DFT results

Zn3S2Se (space group P3m1), +1.2% biaxial strain in the (11-20) plane / PET-MAD-S 1.6 (machine-learned potential) / average volume per atom: 21 Å3/atom
LuTiAl2O6 (lutetium titanium aluminum oxide) (space group P4/mmm) / SevenNet-0 (machine-learned potential) / average volume per atom: 10 Å3/atom
Mn2B (dimanganese boride) (space group I4/mcm) / DFT-PBE / average volume per atom: 9 Å3/atom; vs lab value: volume 9.29 Å³/atom (diffraction)
Ag2CuSn (space group P3m1) / MACE-MPA-0 (machine-learned potential) / average volume per atom: 19 Å3/atom
In6PAs5 (space group P3m1) / DFT-PBEsol / average volume per atom: 28 Å3/atom
ordered Ta0.5Nb0.5N (space group Imm2) / DFT-PBEsol / average volume per atom: 11 Å3/atom
HfNbN2 (space group Pmmn) / PET-OMat-S (machine-learned potential) / average volume per atom: 11 Å3/atom
Pb2FeNbO6 (lead iron niobium oxide) (space group P4/mmm) / PET-OMat-S (machine-learned potential) / average volume per atom: 13 Å3/atom
Ru11Ni (space group P-6m2) / PET-OMat-S (machine-learned potential) / average volume per atom: 14 Å3/atom
Sc4InN5 (space group R-3m), +3% biaxial strain in the (0001) plane / DFT-PBEsol / average volume per atom: 12 Å3/atom
ordered Cd0.875Zn0.125Se (space group P3m1) / DFT-PBE / average volume per atom: 29 Å3/atom
ordered ZnSn0.5Si0.25Ge0.25O3 (space group R3), at 2.5 GPa / SevenNet-0 (machine-learned potential) / average volume per atom: 10 Å3/atom
Ni3InN (space group Pm-3m) / DFT-PBE / average volume per atom: 12 Å3/atom
ordered Ge1.5Si1.5N4 (space group C2) / DFT-PBE / average volume per atom: 11 Å3/atom
cubic caesium germanium bromide / DFT-PBEsol / average volume per atom: 33 Å3/atom
SiGe7 (space group Amm2) / DFT (LDA) / average volume per atom: 24 Å3/atom
ordered Sn0.2Si0.8C (space group R3m) / DFT-PBEsol / average volume per atom: 11 Å3/atom
CsCl-type LaHg (space group Pm-3m), +3% biaxial strain in the (001) plane / r2SCAN+D4 / average volume per atom: 30 Å3/atom; vs lab value: unstrained LaHg (Pm-3m): volume 28.25 Å³/atom (diffraction)
In2GaPSb2 (space group I-4m2) / optB86b-vdW / average volume per atom: 30 Å3/atom
MgZnSe2 (space group Cm), -1.6% biaxial strain in the (100) plane / DFT-r2SCAN / average volume per atom: 24 Å3/atom
NaLi2F3 (space group Immm), at 4.5 GPa / DFT-PBEsol / average volume per atom: 9 Å3/atom
TiSi3O8 (space group Immm) / DFT-PBEsol / average volume per atom: 9 Å3/atom
SnCSi2O8 (space group Immm) / DFT-PBE / average volume per atom: 9 Å3/atom
Nb2Cu intermetallic (space group P4/mmm) / PW91 / average volume per atom: 18 Å3/atom